At the r2SCAN+U level, Ba3Co3O8 (P-3m1) shows a magnetisation μ0M of 0.39 T and an energetic preference for ferromagnetism over the lowest-lying alternative ordering of -182.1 meV per magnetic atom.

At the r2SCAN+rVV10 level, MnNiAs (Pnma) shows a maximum on-site magnetic moment of 3.89 μ_B, a magnetisation μ0M of 1.13 T, a magnitude of the spin polarisation of the Fermi-level density of states of 69 % and an energetic preference for ferromagnetism over the lowest-lying alternative ordering of 14.6 meV per magnetic atom.

At the r²SCAN level, Ca2Ir3Al (R-3m) shows an atomic volume of 18 A^3/atom.

At the PBE level, Li2MgPb (Fm-3m) shows a D_calc of 5.12 g/cc, a formation energy with respect to competing phases of 9 meV/atom, an E_coh per atom of 2.18 eV/atom and a total DOS at the Fermi energy of 0.26 per eV per atom.

At the r²SCAN level, ZnBe3ReN5 (Cc) shows a formation enthalpy of -0.6 eV/atom.

According to r²SCAN, Hg3Ni2Te2Cl6 (P-3m1) has a maximum on-site magnetic moment of 1.60 μ_B, a magnetisation μ0M of 0.00 T and an energetic preference for ferromagnetism over the lowest-lying alternative ordering of -1 meV per magnetic atom.

At the PBE level, KYbF3 (Pnma) shows a formation enthalpy of -3.3 eV/atom.

At the G0W0@r2SCAN level, CsLiS (P213) (start: r²SCAN) shows a min. Eg^dir (G0W0, r2SCAN start) of 5.01 eV and an energy difference between the lowest direct and fundamental quasiparticle gaps (G₀W₀, r²SCAN starting point) of 0.07 eV.

At the r²SCAN level, Na6Si2O7 (P1) shows a D_calc of 2.53 g/cc, a formation energy with respect to competing phases of 52 meV/atom and an E_coh per atom of 4.71 eV/atom.

At the DD-r2SCANH level, LiCaAlF6 (R3) shows a bandgap difference (lowest direct − fundamental, DD-r2SCANH) of 0.03 eV.

According to PBE, Fe3Co4Si (Im-3m) has an atomic volume of 11 A^3/atom.

According to r²SCAN, FeV2S6 (C2/m) has a maximum on-site magnetic moment of 1.91 μ_B, a magnetisation μ0M of 0.00 T and a magnitude of the spin polarisation of the Fermi-level density of states of 0.0 %.

At the DD-RSH-CAM with spin-orbit coupling level, Li3SbSe4 (P-43m) shows a calculated bandgap difference (lowest direct − fundamental, DD-RSH-CAM) of 0.03 eV.

At the r²SCAN level, KI2 (Cmme) shows a formation enthalpy of -1.0 eV/atom.

At the r²SCAN level, NaFeS2 (I-42d) shows a D_calc of 2.52 g/cc, a formation energy with respect to competing phases of 104 meV/atom and an E_coh per atom of 3.73 eV/atom.

At the r²SCAN level, CuH (P63mc) shows a formation enthalpy of 0.1 eV/atom. Experimentally, it has a formation enthalpy of 5.1 kcal/mol (298 K).

According to r²SCAN, CeSi3 (Pm-3m) has an atomic volume of 18 A^3/atom.

According to r²SCAN, Ba2SrCl6 (Immm) has a magnetization M of 0.0 μ_B/atom.

According to r²SCAN, Pt2Sn4Bi3 (R-3m) has a bulk modulus B0 of 74 GPa.

At the r²SCAN level, Au2Ga3 (P63/mmc) shows a modulus of rigidity of 25 GPa and an elastic modulus (E) of 68 GPa.

According to r²SCAN, Tl2CdSnSe4 (I-42m) has a r2SCAN-calculated ε_inf of 8.49.

According to HSE06, K2Ti5O8N2 (C2/m) has a calculated VBM–CBM gap of 3.0 eV.

According to r2SCAN+U, Li2Mn2(SO4)3 (I-4) has a formation enthalpy of -1.9 eV/atom.

According to r²SCAN, RbSbF6 (Fm-3m) has a D_calc of 2.58 g/cc, a formation energy with respect to competing phases of 32 meV/atom and an E_coh per atom of 3.83 eV/atom.

At the r2SCAN+U+rVV10 level, wolframite-type MnMoO4 (P2/c) shows an atomic volume of 11 A^3/atom. Measurements on MnMoO4 (C2/m) find a volume of 14.23 Å³/atom (diffraction).

At the r²SCAN level, Ca2BC2N2(CN) (R3m) shows a D_calc of 2.08 g/cc, a formation energy with respect to competing phases of 622 meV/atom and an E_coh per atom of 5.57 eV/atom.

At the r²SCAN level, CrFe2Co2B5 (P21/m) shows a formation energy with respect to competing phases of 18 meV/atom, an E_coh per atom of 5.61 eV/atom and a total DOS at the Fermi energy of 0.35 per eV per atom.

At the HSE06 level, CrVO4-type AlPO4 shows a HSE06 bulk modulus of 130 GPa, a HSE06 shear modulus G of 100 GPa and an elastic modulus E at the HSE06 level of 238 GPa. Experiment gives AlPO4 (Cmcm) a bulk modulus of 118 GPa. Experiment gives AlPO4 (berlinite, P3121) a shear modulus of 33 GPa (298 K, isotropic average, constant electric field).

According to r²SCAN, GaVO3 (R-3) has a formation enthalpy of -2.3 eV/atom.

According to r²SCAN, Tl2MnS6 (R-3) has an energetic preference for ferromagnetism over the lowest-lying alternative ordering of -71 meV per magnetic atom.

According to r²SCAN, Mg6CoO8 (Fm-3m) has an atomic volume of 10 A^3/atom.

According to r2SCAN+D4, S8O (Cmc21) has an atomic volume of 25 A^3/atom. Experimentally, S8O (Pca21) has a volume of 23.66 Å³/atom (diffraction).